Compound, Symmetry, System, Method, Remark, Result, experiment
TlSnSbBr6, "P312, #149", -1.2% isotropic strain within the (0001) plane, GGA-PBEsol, -, cell volume per atom 36.6 Å³/atom, -
strontium dioxide (SrO2), "Pa-3, #205", -, TM, -, calculated minimum direct band gap 3.119 eV, -
Lu2SiSe, "R-3m, #166", -, r2SCAN-L, -, calculated Eg 0.00 eV, -
MnB2GeO6, R-3, spins alternating (10-11) planes, HISS, -, calculated Eg 6.44 eV, -
Cs2HfF4Cl2, "C2/m, #12", -, LDA, doubtful: it relaxed to a cell whose proportions differ from the given one's by over 8%, incompressibility 21 GPa, -
CuSiBiS, "R3m, #160", -, MACE-MPA-0+D3(BJ) (machine-learned potential), -, incompressibility 64 GPa, -
body-centered cubic vanadium metal, -, -1% isotropic strain within the (111) plane, TM, -, calculated Eg 0.00 eV, "unstrained V (Im-3m): band gap = 0 eV (a metal, no gap)"
lead zirconate titanate 50/50 (Pb2ZrTiO6), "Pmm2, #25", -, MACE-MPA-0 (machine-learned potential), doubtful: it relaxed to a cell whose proportions differ from the given one's by over 8%, incompressibility 64 GPa, "PbZr0.5Ti0.5O3 (alloy): bulk modulus = 76 GPa (ceramic, sample possibly porous)"
Li2SiSe3, "Cmc2_1, #36", -, GGA-PBEsol, -, cell volume per atom 22.7 Å³/atom, -
Ni2Se3, "Cmcm, #63", with the lattice vectors of Pd2Se3, r2SCAN+rVV10, -, calculated minimum direct band gap 0.412 eV, -
cadmium(II) oxide (CdO), "Fm-3m, #225", -1% isotropic strain within the (001) plane, r²SCAN, -, crystallographic density Dx 8.263 g/cc; average nearest-neighbor distance 2.329 angstrom; minimum distance from O to its nearest neighbors 2.329 angstrom; longest O bond length in the first coordination shell 2.378 angstrom; perpendicular strain ε⊥ along the (001) normal 1.052 %, "unstrained CdO (cubic, Fm-3m): density = 8150 kg/m³, or 8.15 g/cm³ (298 K)"
Sn6Ge5Si5, "P3m1, #156", -, GFN1-xTB (tight binding), -, lowest ω_opt(Γ) (< 0 if imaginary) 19.96 cm-1, -
SrGaP2O8, "C2/m, #12", -, AM05, -, electronic density of states near the Fermi level (within about 0.4 eV) 0.634 states/eV per atom, -
MgPb3Se3Te, Pmm2, -, N12, -, 50th-percentile optical transition energy 2.569 eV, -
LaPtIn4Ga2, P4/mmm, -, PET-OMat-S (machine-learned potential), -, cell volume per atom 23.5 Å³/atom, -
Rh3Co4Pt, "Pmm2, #25", -, GGA-PBEsol, -, electronic density of states near the Fermi level (within about 0.2 eV) 1.192 states/eV per atom; spin polarisation in the vicinity of the Fermi level -11.57 %; maximum site-projected spin moment 1.798 μB, -
Pt4ZnO8, R-3m, on the lattice of Ni4ZnO8, r²SCAN, -, calculated Eg 0.00 eV, -
TiCr2, Fd-3m, -2.4% uniaxial strain along [111], PET-OMAD-S (machine-learned potential), -, cell volume per atom 12.9 Å³/atom, unstrained TiCr2 (P63/mmc): volume = 14.05 Å³/atom (diffraction)
PbZn2O3, "Immm, #71", at 5 gigapascals, TASK, -, conduction-band effective mass 0.83 m₀, -
Ag2Li2TiS4, "I-42m, #121", +2% [001] uniaxial strain, PBE0, -, calculated minimum direct band gap 3.951 eV; 50th-percentile optical transition energy 6.715 eV, -
Sn2GeSiP4, "I-4, #82", -, SevenNet-l3i5 (machine-learned potential), doubtful: it relaxed to a cell whose proportions differ from the given one's by over 8%, formation energy 0.04 eV per atom, -
V2Ta3Nb2C7, "R3m, #160", -, LDA, -, electronic density of states near the Fermi level (within about 0.4 eV) 0.401 states/eV per atom, -
Na2SrSe2, "P-3m1, #164", +1% isotropic strain within the (11-20) plane, GLLB-SC, -, calculated minimum direct band gap 4.873 eV, -
Cd2GeTe4, "I-42m, #121", -, r²SCAN, -, formation energy -0.33 eV per atom, -